Simulation summary

Ca$_{3}$Sb$_{2}$S$_{4}$Te$_{2}$ [R-3m], -1.5% biaxial strain in the (0001) plane | rVV10 | volume per atom: 26 Å³ per atom
Ta$_{3}$TiC$_{2}$Sn$_{2}$ [P3m1] | DFT-r2SCAN | volume per atom: 15 Å³ per atom
Sr2CaSbBr3 [P4/mmm] | DFT-PBEsol | volume per atom: 35 Å³ per atom
CsAg2Cl2I [P21/m] | PET-MAD-S 1.6 (machine-learned potential) | volume per atom: 34 Å³ per atom
Pt$_{2}$Cu$_{5}$Ag [I4/mmm] | DFT-HSE06 | volume per atom: 14 Å³ per atom
Zr$_{2}$Au [I4/mcm] | EAM (force field) | volume per atom: 23 Å³ per atom; vs expt.: Zr2Au (I4/mmm): volume = 20.52 Å³/atom (diffraction)
LaYO$_{3}$ (lanthanum yttrium oxide) [P6$_{3}$/mmc] | DFT-HSE06 | volume per atom: 17 Å³ per atom
YNbO$_{4}$ (yttrium niobate) [I4$_{1}$/amd] | DFT-PBEsol | volume per atom: 14 Å³ per atom; vs expt.: YNbO4 (C2/c): volume = 12.36 Å³/atom (diffraction)
K$_{2}$ZnCdSTe$_{2}$ [Cm] | DFT-r2SCAN | volume per atom: 32 Å³ per atom
double perovskite Rb$_{2}$NaInF$_{6}$ | PBEsol+D3 | volume per atom: 16 Å³ per atom
ordered Zn$_{0.25}$Cd$_{0.75}$Te [R3m] | SevenNet-0 (machine-learned potential) | volume per atom: 35 Å³ per atom
ordered AgBr$_{0.5}$Cl$_{1.5}$ [Pm] | HSE06+D3(BJ) | volume per atom: 24 Å³ per atom
ordered Na$_{0.5}$Li$_{0.5}$CaAs$_{0.5}$P$_{0.5}$ [Pm], 2 + 2 superlattice | DFT-r2SCAN | volume per atom: 25 Å³ per atom
CsYSnCl$_{6}$ [P312], -2.25% biaxial strain in the (0001) plane | DFT-r2SCAN | volume per atom: 38 Å³ per atom
Sr2RuRhGe2 [P-4m2] | PET-OMat-S (machine-learned potential) (remark: doubtful: it relaxed to a cell whose proportions differ from the given one's by over 8%) | volume per atom: 25 Å³ per atom
PbSe (lead selenide) [P4/nmm] | r2SCAN+rVV10 | volume per atom: 28 Å³ per atom; vs expt.: PbSe (Fm-3m): volume = 28.71 Å³/atom (diffraction)
ordered Mg$_{0.75}$Cd$_{0.25}$S$_{0.25}$Se$_{0.25}$Te$_{0.5}$ [Cm] | DFT-PBEsol | volume per atom: 29 Å³ per atom
MoS3 [Pbcn] | DFT-r2SCAN (remark: doubtful) | volume per atom: 25 Å³ per atom
CaYNO [P4/mmm] | TM | volume per atom: 14 Å³ per atom
CaHf$_{2}$Ir$_{2}$ [I4/mmm] | DFT-HSE06 | volume per atom: 22 Å³ per atom
CdHgZn3Se5 [Imm2] | DFT-r2SCAN | volume per atom: 25 Å³ per atom
BAl$_{3}$Sb$_{4}$ [R3m] | DFT-HSE06 | volume per atom: 26 Å³ per atom
ZrIr$_{2}$Ga [I4/mmm] | MS1 | volume per atom: 16 Å³ per atom
HgBi2F8 [C2/m] | DFT-PBEsol | volume per atom: 15 Å³ per atom